Simulation summary

Mg4SnGeSi2N8 [P1]; HSEsol; computed smallest direct gap: 4.032 eV
In₂AlSb₃ [I4̄m2, #119]; HSE06@PBE; computed smallest direct gap: 0.872 eV
NaSnP [P6₃mc, #186], +1% (101̄0) biaxial strain; HSE06; computed smallest direct gap: 1.609 eV
Na₂Bi₂S₃Se [Imm2, #44]; HSE06@PBE; computed smallest direct gap: 1.244 eV
GeS, sheet; optB88-vdW; computed smallest direct gap: 1.816 eV
MgZn₂O₃ [P6₃mc, #186]; revPBE; computed smallest direct gap: 1.378 eV [observed: MgZn2O3 (alloy, P63mc): band gap 3.99 eV (film, optical transmission)]
β-Ge3N4 [P63/m], -1.2% biaxial strain in the (0001) plane; HSE06@PBE; computed smallest direct gap: 3.839 eV
ordered Ga₁.₅Al₀.₅O₃ [Cm, #8], under uniaxial strain of +1% in the [010] direction; PBEsol; computed smallest direct gap: 2.638 eV [observed: Ga1.5Al0.5O3 (alloy, monoclinic beta, C2/m): band gap 5.15 eV (film, XPS energy loss onset)]
CaBeS4 [P21/c]; PBE; computed smallest direct gap: 2.141 eV
InGa3O6 [Cm]; PBE+D3(BJ); computed smallest direct gap: 1.610 eV [observed: In0.5Ga1.5O3 (alloy, monoclinic beta-Ga2O3 type (dominant), C2/m): band gap 4.55 eV (film)]
zinc-blende GaSb [F-43m], +1.5% uniaxial strain along [110], other dimensions held; LDA (remark: doubtful: the gap is so narrow that the bands may be crossed or inverted); computed smallest direct gap: 0.016 eV [observed: unstrained GaSb (F-43m): band gap 0.8 eV (80 K, optical absorption edge)]
TiSiC₂ [P6₃mc, #186], under uniaxial strain of -1.5% in the [0001] direction; GW (G₀W₀@PBE); computed smallest direct gap: 1.749 eV